First-principles data

ordered Sc0.3In0.1Ga0.2Al0.4N [C2] by HSE06 -> average volume per atom 12.2 Å^3/atom
SrFe2NAs [Cmcm] by r²SCAN -> average DOS within approximately ±0.4 eV of the Fermi level 0.711 states/eV per atom
sphalerite zinc telluride, (1 1 0) surface plane, 17.1 Å thin film by PBEsol -> ionisation energy 5.11 eV; vs observed: ionisation energy = 5.76 eV ((110) face)
PdBr3 [C2/m], sheet, 2 monolayers by r2SCAN+D3(BJ)-ATM (remark: doubtful: the cells may differ in a second way, such as a distortion that only some of them made, so their differences needn't come from the stated change) -> average DOS within approximately ±0.2 eV of the Fermi level 0.830 states/eV per atom
Mg2PtAg3O6 [C2/m], (0 1 0) surface plane, 13.8 Å thin film by HSE06 -> average DOS within approximately ±0.2 eV of the Fermi level 0.379 states/eV per atom
ordered ScSe0.8S0.2 [I4/m] by PBEsol -> bulk modulus B0 91 GPa
Ti3Mo3Ru7 [R3m], Hf substituting for Mo (next to 4 Mo and 12 Ru), 1 in 12 by r2SCAN-L -> average DOS within approximately ±0.4 eV of the Fermi level 1.181 states/eV per atom
Co2Pd2PtMn4 [C2/m] by MACE-MPA-0 (machine-learned potential) -> VRH shear modulus G 61.39 GPa, E_Hill 158.2 GPa, largest normal-mode wavenumber at the simulation cell's Brillouin-zone center 215.3 cm⁻¹, excess enthalpy over a mechanical mixture of C2/m Co2Pd3Mn4 and C2/m Co2Pt3Mn4 -6.157 meV/atom, Hill-averaged Poisson ratio 0.289, longitudinal sound velocity vl (polycrystalline) 4.558 km/s
KRuO3 [P21/c], (010) surface, 8.2 Å film by BEEF-vdW (remark: doubtful) -> ionisation energy 4.52 eV
ordered Sn0.5Ge0.5SSe [P2_1/m], sheet, 4 monolayers by rVV10 (remark: doubtful: the cell may not be fully relaxed) -> cleavage energy Ecl 0.41 J/m2
FrRuF6 [R-3m] by HISS -> magnetic moment per atom 0.38 μB/atom
Rh3Ni [Pm-3m], (111) surface, 10.7 Å film by PBEsol -> average DOS within approximately ±0.2 eV of the Fermi level 1.624 states/eV per atom, spin polarisation in the vicinity of the Fermi level -6.94 %, max. atomic spin moment ms 0.908 Bohr magnetons
Mg2GaGe [P21/m], neutral Ge vacancy, 32-atom cell, from the pure elements by PBEsol -> formation energy E_f 0.99 eV
Pt5Pd3 [P4/mmm] by r²SCAN -> average volume per atom 15.1 Å^3/atom
MnFePd2Ni4 [Pm] by PBEsol -> average DOS within approximately ±0.4 eV of the Fermi level 0.823 states/eV per atom, spin polarisation in the vicinity of the Fermi level -24.07 %, max. atomic spin moment ms 3.560 Bohr magnetons
CuIn5S4Se4 [P-42m], neutral indium-site vacancy (next to 4 Se), 28-atom supercell, referenced to the pure elements by r²SCAN -> formation energy E_f 3.51 eV